Computed values

Compound	Symmetry	Case	Method	Remark	Result	lab value
Cu4KS3	P4/mmm	C-on-S substitution (4-fold site), 1 out of 12	DFT-PBEsol	-	average DOS within approximately ±0.4 eV of the Fermi level 0.438 states/eV per atom	-
Ge2Se3S	C2	-	DFT-PBE	-	electron effective mass 0.55 m_0	-
Al3Ni2Sc	P-3m1	-	DFT-PBEsol	-	density 4.721 g/cm3; average nearest-neighbor distance ⟨dNN⟩ 2.532 angstrom; lattice constant a 4.168 angstrom; unit-cell edge length c 5.689 angstrom; mean interatomic distance between scandium and its 8 nearest neighbouring atoms 2.848 angstrom; mean interatomic distance between nickel and its 8 nearest neighbouring atoms 2.606 angstrom	-
B2PN	Cm	-	DFT (LDA)	doubtful	electron effective mass 0.43 m_0	-
Zn2CaAs2	P-3m1	-	DFT-PBE	-	lattice constant a 4.193 angstrom; unit-cell edge length c 7.035 angstrom; density 4.972 g/cm3; average nearest-neighbor distance ⟨dNN⟩ 2.640 angstrom; minimum atomic pair distance r_min 2.544 angstrom	a = 4.162, c = 7.01 Å (CaAl2Si2 type, X-ray diffraction), density = 5.06 g/cm³ (CaAl2Si2 type, X-ray density, X-ray diffraction)
NiPd2IrGe2	P-4m2	(0 0 1) surface plane, 12.7 Å slab	optB88-vdW	-	average DOS within approximately ±0.2 eV of the Fermi level 0.460 states/eV per atom	-
Cu3Ca2SrO6	P2/m	N-on-O substitution (site 1 of 2), 1 out of 12	SevenNet-l3i5 (machine-learned potential)	-	energy of substitution 4.08 eV	-
HfZrN2	P4/mmm	-	AM05	-	average DOS within approximately ±0.4 eV of the Fermi level 0.315 states/eV per atom	-
PdPtSi2	Pmn21	(100) surface, 5.4 Å film	MACE-MPA-0 (machine-learned potential)	-	surface energy 1.39 J/m2	-
Bi5SbTe3Se6	-	sheet	PET-OMat-S (machine-learned potential)	-	E_form -0.30 eV per atom	-
WSeTe	P6_3mc	atomically thin sheet, 1 ML	HSE06@PBE	-	calculated min. direct gap 2.015 eV	-
Ga5P2As3	Cm	(010) surface, 3.9 Å film	GLLB-SC	-	calculated min. direct gap 2.888 eV	bulk GaAs0.6P0.4 (alloy, F-43m): band gap = 1.91 eV (300 K)